First-principles data

- NaNbS3 [R-3]: DD-RSH-CAM calculated band gap 2.31 eV
- Ti₅W [C2/m]: DFT (PBEsol) lowest optical phonon at the zone centre (negative if imaginary) 57.87 cm⁻¹
- AlGaNa₂Se₄ [I4̄2m]: TM volume 22.1 Å³ per atom
- Mg₃N₆Ti₂Zr [C2/m]: RPA@r²SCAN energy of mixing from MgTiN2 and MgZrN2 in the R-3m structure 26.73 meV/atom
- FeINaO₆ [P312]: DFT (r2SCAN) (remark: without LO-TO splitting) highest zone-center phonon 714 cm⁻¹
- C₂Nb₂V [Immm]: MS1 formation energy -0.50 eV per atom
- AuTa [Cmme]: WC volume 17.3 Å³ per atom
- In₂Te [Cmcm], biaxially strained by +2% in the (100) plane: DFT (r2SCAN) calculated band gap 0.00 eV
- CGe₄ [R3m], biaxially strained by +2% in the (0001) plane: PET-OMat-S (machine-learned potential) volume 19.6 Å³ per atom
- AsLaO₆Pt [P312]: vdW-DF-cx volume 13.2 Å³ per atom
- BaS₂Se₄Sr₅ [C2/m]: hybrid DFT (HSE06) (remark: doubtful) electron effective mass 0.40 electron masses
- AuCa₂CuP₂ [P6̄m2], biaxially strained by -1% in the (101̄0) plane: SevenNet-0 (machine-learned potential) (remark: without LO-TO splitting) highest zone-center phonon 312 cm⁻¹
- BNaO₂ [Cmc2₁], under uniaxial strain of +1.5% in the [010] direction: PET-OMat-S+D3(BJ) (machine-learned potential) (remark: doubtful: it relaxed to a cell whose proportions differ from the given one's by over 8%) energy relative to the unstrained cell 0.638 meV/atom, uniaxial stress, positive in tension 1.241 GPa
- Au₄In₇Pd [P4̄3m]: DFT (r2SCAN) formation energy -0.26 eV per atom
- S₂Zr [P6₃mc]: r²SCAN+D3(BJ) volume 23.0 Å³ per atom
- Sn2S3Se [P-1], -0.8% biaxial strain in the (100) plane: PBE0 calculated band gap 2.27 eV
- ZrNi5As [P4/mmm]: DFT (r2SCAN) phonon-limited resistivity at 300 K 36.0 μΩ cm
- N₂ScTi [R3̄m]: DFT (PBEsol) elastic Debye temperature 945.4 K
- SrSi2 [P63mc]: r²SCAN+D3(BJ) (remark: doubtful: it includes the strain energy of another functional's geometry) formation energy -0.42 eV per atom; vs lab value: SrSi2 (I41/amd): formation enthalpy = -120.9 kJ/mol, or -0.4177 eV/atom (298 K, Knudsen effusion mass spectrometry and weight loss)
- LiN3 [I4/mcm]: DFT (LDA) (remark: without LO-TO splitting) highest zone-center phonon 2139 cm⁻¹; vs lab value: LiN3 (C2/m): highest zone-centre phonon = 2092 cm⁻¹ (infrared-active asymmetric azide stretch)
- AlSb [F4̄3m]: PET-OMat-S (machine-learned potential) mean lattice thermal conductivity at 300 K 39.47 W/(m K), mean lattice thermal conductivity at 300 K with a single isotope of each element 40.57 W/(m K); vs lab value: thermal conductivity = 57 W/(m K) (300 K, handbook value)
- Pb₂S₂Se₂Ti [Fmm2]: DFT (r2SCAN) lowest optical phonon at the zone centre (negative if imaginary) 39.80 cm⁻¹
- BaBiFMg [P4/nmm], biaxially strained by +1% in the (001) plane: r²SCAN+D3(BJ) calculated smallest direct gap 1.376 eV; vs lab value: unstrained BaBiFMg (LaOAgS-type (1111) tetragonal, P4/nmm): band gap = 0.9 eV (powder, diffuse reflectance)
- AuCl₃Li₄ [Pm3̄m]: PET-MAD-S 1.6 (machine-learned potential) formation energy -1.54 eV per atom